{"compound": "cubic spinel Ge3N4", "method": "PBE0@PBE", "calculated energy gap [eV]": 4.08}
{"compound": "fcc Hf", "system": "(110) slab, t_film = 4.7 Å", "method": "GGA-PBE", "mean density of states in a window of roughly ±0.2 eV centred on E_F [states/eV per atom]": 1.392}
{"compound": "TiMoN2", "system": "(10-10) film, about 7 Å thick", "method": "GGA-PBE", "E_vac − E_F [eV]": 4.23}
{"compound": "NiCoSi4", "space_group": "R-3m", "method": "r²SCAN", "formation energy [eV atom⁻¹]": -0.43}
{"compound": "eta-Fe5Si3", "method": "GGA-PBEsol", "mean density of states in a window of roughly ±0.4 eV centred on E_F [states/eV per atom]": 0.876, "spin polarization near the Fermi level [%]": -34.91, "largest local spin magnetic moment μ_spin [Bohr magnetons]": 1.681, "lab value": "ordered moment = 1.55 μB (D8_8 (Mn5Si3 type), for Fe, 0 K, 6g site)"}
{"compound": "A15 Nb3Sn", "space_group": "Pm-3n", "system": "neutral Sn-on-Nb antisite, 32-atom cell, Sn-rich", "method": "GGA-PBEsol", "formation energy E_f [eV]": -0.08}
{"compound": "PtNi", "space_group": "R-3m", "system": "(11-20) slab, t_film = 9.3 Å", "method": "GGA-PBEsol", "E_vac − E_F [eV]": 4.63}
{"compound": "thiospinel Ti2CuS4", "method": "GGA-PBEsol", "atomic volume [Å3/atom]": 17.3, "lab value": "volume = 17.89 Å³/atom (293 K, diffraction)"}
{"compound": "GeO2", "system": "(001) surface slab, thickness t ≈ 9 Å", "method": "HSE", "ionization energy [eV]": 9.30}
{"compound": "cubic BAs", "system": "neutral native As interstitial, 32-atom simulation cell, As-rich chemical potentials", "method": "LDA", "remark": "doubtful: it includes the strain energy of another functional's geometry", "formation energy E_f [eV]": 7.21}
{"compound": "Sn2SiGe3", "space_group": "Cm", "system": "(010) slab, film thickness: 4.2 Å, termination: H", "method": "GGA-PBEsol", "calculated energy gap [eV]": 1.71}
{"compound": "BiTlSeTe", "space_group": "R3m", "system": "(11-20) slab, t_film = 4.4 Å", "method": "optB88-vdW", "ionization energy [eV]": 4.93}
{"compound": "rutile TiO2", "system": "(100) slab, t_film = 6.9 Å", "method": "r²SCAN", "calculated smallest valence-to-conduction band gap at the same k-point [eV]": 2.506, "lab value": "bulk TiO2 (rutile, P42/mnm): smallest direct gap = 3.2 eV"}
{"compound": "AlGaHgO4", "space_group": "R3m", "method": "GGA-PBEsol", "atomic volume [Å3/atom]": 11.4}
{"compound": "ordered AlSe0.5S0.5", "space_group": "P-3m1", "system": "isolated sheet, 1-layer-thick film", "method": "PBEsol+D3", "formation energy [eV atom⁻¹]": -0.73}
{"compound": "TaS2", "system": "neutral S vacancy in a sheet, 36-site supercell", "method": "optB88-vdW", "mean density of states in a window of roughly ±0.4 eV centred on E_F [states/eV per atom]": 0.326}
{"compound": "Si2CGe", "space_group": "P3m1", "system": "(11-20) slab, t_film = 5.2 Å", "method": "GGA-PBE", "mean density of states in a window of roughly ±0.2 eV centred on E_F [states/eV per atom]": 0.460}
{"compound": "Hf2MgO5", "space_group": "Cmcm", "system": "(001) slab, t_film = 15.5 Å", "method": "GGA-PBEsol", "surface energy per unit area [J/m²]": 1.84}
{"compound": "Bi2Th", "space_group": "P4/nmm", "system": "(100) slab, t_film = 11.3 Å", "method": "r²SCAN", "surface energy per unit area [J/m²]": 0.92}
{"compound": "HfSSe", "space_group": "P-3m1", "system": "isolated sheet, 4-layer", "method": "LDA", "ionization energy [eV]": 5.89}
{"compound": "HfO2", "space_group": "P42/nmc", "system": "(100) surface, 8.9 Å film", "method": "optB88-vdW", "calculated smallest valence-to-conduction band gap at the same k-point [eV]": 3.394, "lab value": "bulk HfO2 (phase not stated): smallest direct gap = 5.9 eV"}
{"compound": "KLaC2O6", "space_group": "Cm", "method": "GGA-PBEsol", "transverse elastic wave velocity in the polycrystal [km s⁻¹]": 2.320, "Debye characteristic temperature from elastic data [K]": 323.9}
{"compound": "GaLi2PTe", "system": "(110) surface slab, roughly 10 angstroms thick, using the ordered phase's crystallographic axes, outermost lithium atoms replaced by silver", "method": "GGA-PBE", "E_vac − E_F [eV]": 4.86}
{"compound": "ilmenite TiNiO3", "space_group": "R-3", "system": "(0001) slab, t_film = 4.5 Å", "method": "GGA-PBEsol", "remark": "not the ground state", "E_vac − E_F [eV]": 2.20}
{"compound": "NiCoFe2B2", "space_group": "Fmm2", "system": "(110) slab, t_film = 7.1 Å", "method": "r²SCAN", "mean density of states in a window of roughly ±0.2 eV centred on E_F [states/eV per atom]": 0.547, "spin polarization near the Fermi level [%]": -41.94, "largest local spin magnetic moment μ_spin [Bohr magnetons]": 2.839}
{"compound": "CoNi3Pd4", "space_group": "R-3m", "method": "SevenNet-0 (machine-learned potential)", "bulk modulus K [GPa]": 160}
{"compound": "SnPtSe3S", "system": "sheet", "method": "HSE", "calculated energy gap [eV]": 1.55}
{"compound": "In5Ag2", "space_group": "C2/m", "system": "(001) slab, t_film = 7.1 Å", "method": "r²SCAN", "remark": "doubtful: it includes the strain energy of another functional's geometry", "surface energy per unit area [J/m²]": 0.44}
{"compound": "MnAuZn2", "space_group": "P4/mmm", "system": "(110) surface, 5.9 Å film", "method": "PET-OMat-S (machine-learned potential)", "surface energy per unit area [J/m²]": 1.08}
{"compound": "PbCdSTe", "space_group": "R3m", "system": "(11-20) slab, t_film = 6.3 Å", "method": "r²SCAN", "electron affinity χ [eV]": 3.06}
{"compound": "MoHfN2", "space_group": "P-6m2", "system": "neutral native N interstitial, 36-site supercell, all Δμ = 0 relative to the elemental phases", "method": "SevenNet-l3i5 (machine-learned potential)", "formation energy E_f [eV]": 2.85}
{"compound": "AlN", "system": "(10-10) surface slab, approx. thickness 8 Å, Sc instead of the outermost Al", "method": "GGA-PBEsol", "ionization energy [eV]": 3.67}